compound  space group  system  theory  result  lab value
Hf3Co4NiB2  P4/mbm  -  r2SCAN meta-GGA  density 11.51 g/cm³; energy above competing phases 48 meV/atom; cohesive energy 6.00 eV/atom; states at Fermi level 0.36 per eV per atom  -
trigonal ScNiAs2  P-3m1  -  r2SCAN meta-GGA  density 6.16 g/cm³; energy above competing phases 156 meV/atom; cohesive energy 4.39 eV/atom; states at Fermi level 0.62 per eV per atom  -
orthorhombic HfZr5Rh3  Fmmm  -  r2SCAN meta-GGA  energy of formation -0.58 eV/atom  -
tetragonal KNa2BN2  I4/mmm  -  r2SCAN meta-GGA  density 2.26 g/cm³; energy above competing phases -36 meV/atom; cohesive energy 3.78 eV/atom  -
monoclinic Ac2BiO3Br3  C2/m  -  r2SCAN with spin-orbit coupling  spin splitting at the valence edge in r2SCAN 0.000 meV; Rashba coefficient of the valence edge in r2SCAN 0.00 eV Å; spin splitting at the conduction edge in r2SCAN 0.000 meV; Rashba coefficient of the conduction edge in r2SCAN 0.00 eV Å; valley splitting of the valence edge in r2SCAN 0.000 meV  -
orthorhombic aluminium oxybromide  Pmmn  -  rev-vdW-DF2  volume 16.7 Å³/atom  -
cubic V2RuOs  Fm-3m  spin-paired calculation  r2SCAN meta-GGA  bulk modulus 292 GPa  -
RbLaIrO6  F-43m  -  GGA-PBE  theoretical band gap 0.00 eV  -
orthorhombic thorium oxydifluoride  Pnma  -  r2SCANh  theoretical band gap 6.57 eV  -
orthorhombic VCr2ReB4  Imm2  -  GGA-PBE  net moment 0.00 μB/atom  -
CdSiP2  I-42d  -  GGA-PBE  theoretical band gap 1.42 eV  band gap = 2.1 eV (single crystal)
tetragonal KEuCu2Te4  P4mm  -  r2SCAN+rVV10  energy of formation -0.79 eV/atom  -
tetragonal CsAg2Sb2  P4/mmm  -  r2SCAN meta-GGA  theoretical band gap 0.00 eV  -
orthorhombic Cs4AsI  Pmc21  -  r2SCAN+rVV10  energy of formation -0.87 eV/atom  -
Mg2NbN3  C2/c  -  HSE06 hybrid DFT  theoretical band gap 2.31 eV  -
Mg4MnO5  I4/m  -  r2SCAN meta-GGA  density 4.00 g/cm³; energy above competing phases 24 meV/atom; cohesive energy 5.16 eV/atom  -
Cr3PtN  Pm-3m  -  GGA-PBEsol  theoretical band gap 0.00 eV  -
Sm2O3  P-3m1  -  GGA-PBE  volume 15.0 Å³/atom  Sm2O3 (C2/m): volume = 14.97 Å³/atom (diffraction)
tetragonal rubidium ferrite  I-42d  transition: Néel  r2SCAN linear response, mean field  mean-field Néel temperature by linear response 1664 K  -
cubic sodium perrhenate  P-43m  -  GGA-PBE  volume 17.6 Å³/atom  -
orthorhombic uranyl chloride  Pnma  -  r2SCAN+rVV10  density 5.47 g/cm³; energy above competing phases -82 meV/atom; cohesive energy 5.51 eV/atom  density = 5.43 g/cm³
BaMn2S3  Cmcm  -  r2SCAN meta-GGA  energy of formation -1.53 eV/atom  -
spinel Mn ferrite  -  -  r2SCAN+U+rVV10  density 4.97 g/cm³; energy above competing phases -38 meV/atom  density = 5 g/cm³ (spinel, X-ray density)
hexagonal LuNi4B  P6/mmm  -  GGA-PBE  energy of formation -0.49 eV/atom  -